Q: What does r²SCAN give for sodium aluminum sulfide (NaAlS2) (R-3m)?
A: The lattice constant a is 3.549 angstrom, the unit-cell parameter c is 19.56 angstrom, the density ρ is 2.664 g cm⁻³ and the mean distance to the closest neighbouring atom is 2.533 angstrom.

Task: estimate the LDA result for BeCdSSe (Pmm2).
Answer: shear sound speed (polycrystalline) 2.523 km/s and θ_D from elastic constants 311.0 K

Task: estimate the r²SCAN result for YRu6P4 (P-6m2).
Answer: density ρ 8.876 g cm⁻³, mean distance to the closest neighbouring atom 2.412 angstrom, lattice constant a 6.902 angstrom, unit-cell parameter c 3.715 angstrom and mean bond length between the Y site and its 12 nearest neighbours 2.974 angstrom

Q: What does r2SCAN+rVV10 give for cobalt aluminum silicide (Co4AlSi3) (Im-3m)?
A: The magnetic moment is 0.40 μB/atom.

Q: What does HISS give for zinc germanium arsenide (ZnGeAs2) (Pna21)?
A: The calculated electronic band gap is 1.52 eV.
Experimentally, ZnGeAs2 (chalcopyrite, I-42d) has a band gap of 1.16 eV.

Q: What does r²SCAN give for zirconium tin oxide (ZrSn3O8) (Pmmm)?
A: The calculated electronic band gap is 2.30 eV.

Q: What does GGA-PBEsol give for rock-salt titanium nitride (Fm-3m)?
A: The mean atomic volume is 9.3 Å³ per atom.
As measured, it has a volume of 9.51 Å³/atom (diffraction).

Task: estimate the SG4 result for ordered Rb0.5Na0.5MgSb (P4mm).
Answer: isotropic shear modulus μ (Hill approximation) 11.22 GPa, Hill-averaged Young's modulus 28.02 GPa, elastic tensor component C11 56.24 GPa, elastic tensor component C12 6.45 GPa and elastic tensor component C13 11.66 GPa

Task: estimate the HISS+SOC result for intermetallic CsK2Au3Bi2 (R-3m) (at the lattice parameters of CsRb2Au3Bi2).
Answer: calculated minimum direct energy gap 1.587 eV

Task: estimate the r2SCAN+rVV10 result for intermetallic TaPd3 (P63/mmc).
Answer: formation enthalpy -0.46 eV per atom
Measurements on TaPd3 (I4/mmm) find a formation enthalpy of -144.4 kJ/mol (direct synthesis calorimetry at 1473 K).

Task: estimate the GGA-PBEsol result for Cs2SnCl2I2 (I4/mmm) ((100) biaxial strain, ε = +1.6%).
Answer: mean atomic volume 42.3 Å³ per atom

Task: estimate the HSE result for Li2HgSnSeTe3 (Cm).
Answer: calculated electronic band gap 1.27 eV

Task: estimate the LDA result for zirconium chromium nitride (Zr2CrN) (P-3m1).
Answer: D(E) averaged from about 0.4 eV below to about 0.4 eV above E_F 0.766 states/eV per atom and largest atomic spin magnetic moment 2.014 μB

Task: estimate the AM05 result for ZnIn3SbTe4 (P1).
Answer: calculated electronic band gap 0.75 eV

Q: What does HISS give for intermetallic NiCu3 (Pmmm)?
A: The D(E) averaged from about 0.2 eV below to about 0.2 eV above E_F is 0.262 states/eV per atom and the average electron speed at the Fermi level is 8.886 10⁵ m/s.

Task: estimate the HISS result for Cs2KRbAu4Se4 (Imm2) (-1% uniaxial strain along [100]).
Answer: calculated electronic band gap 2.85 eV

Task: estimate the AM05 result for Sr2ZnO2Cl2 (C2/m).
Answer: mean atomic volume 19.9 Å³ per atom

Task: estimate the WC result for lanthanum yttrium oxide (La2YO3) (P-3m1).
Answer: mean atomic volume 15.5 Å³ per atom

Q: What does r²SCAN give for NaCdClBr2 (P21/m)?
A: The electron band mass is 0.38 m_e.

Q: What does GAM give for cesium beryllium phosphide (CsBe4P3) (P4/mmm)?
A: The electron band mass is 0.20 m_e.

Q: What does r²SCAN give for intermetallic Mo3Rh2Pt (P4/mmm)?
A: The calculated electronic band gap is 0.00 eV.

Task: estimate the r²SCAN result for B2PSb (R3m) ((0001) biaxial strain, ε = +3%).
Answer: strain-induced change in total energy 25.09 meV per atom and mean in-plane stress (negative in compression) 8.577 GPa

Task: estimate the LDA result for K2PbBr4 (C2/m).
Answer: mean atomic volume 32.4 Å³ per atom

Q: What does GGA-PBEsol give for silica (SiO2) (Ibam)?
A: The mean atomic volume is 13.4 Å³ per atom.
In experiments on SiO2 (P3221), the volume is 12.56 Å³/atom (298 K, diffraction).

Q: What does LC-ωPBE give for ordered Sn0.5Ge0.5 (Imm2)?
A: The mean atomic volume is 26.8 Å³ per atom.

Q: What does HSEsol give for intermetallic AgSn2 (Fm-3m) ((111) biaxial strain, ε = +1.6%)?
A: The lowest Γ-point phonon frequency excluding acoustic modes (imaginary reported as negative) is 87.68 cm-1.

Task: estimate the GGA-PBEsol result for Rb2AuCl (P4/mmm).
Answer: low-frequency dielectric constant 8.4

Q: What does GGA-PBEsol give for magnesium gallium telluride (MgGa2Te4) (I-4)?
A: The bulk modulus B is 29 GPa.

Task: estimate the r²SCAN result for ordered Sn0.25Si0.125Ge0.625 (Cm).
Answer: density ρ 5.162 g cm⁻³, mean distance to the closest neighbouring atom 2.499 angstrom, lattice constant a 15.40 angstrom, b lattice parameter 4.134 angstrom, unit-cell parameter c 7.170 angstrom and conventional unit-cell parameter β 117.7 °

Q: What does r²SCAN give for yttrium magnesium platinum antimonide (YMg3Pt4Sb4) (P-43m)?
A: The density ρ is 9.148 g cm⁻³, the mean distance to the closest neighbouring atom is 2.743 angstrom, the lattice constant a is 6.378 angstrom, the average distance d_avg from Mg to the 4 nearest atoms is 2.744 angstrom and the average distance d_avg from Y to the 4 nearest atoms is 2.818 angstrom.

Task: estimate the GGA-PBEsol result for intermetallic MnFeIn2 (Fm-3m).
Answer: formation enthalpy 0.29 eV per atom

Q: What does HSE give for tetragonal SrCuO2 (+2.25% strain applied along the [100] axis)?
A: The D(E) averaged from about 0.2 eV below to about 0.2 eV above E_F is 0.143 states/eV per atom, the strain-induced change in total energy is 3.415 meV per atom and the longitudinal stress in uniaxial tension (+) or compression (−) is 3.599 GPa.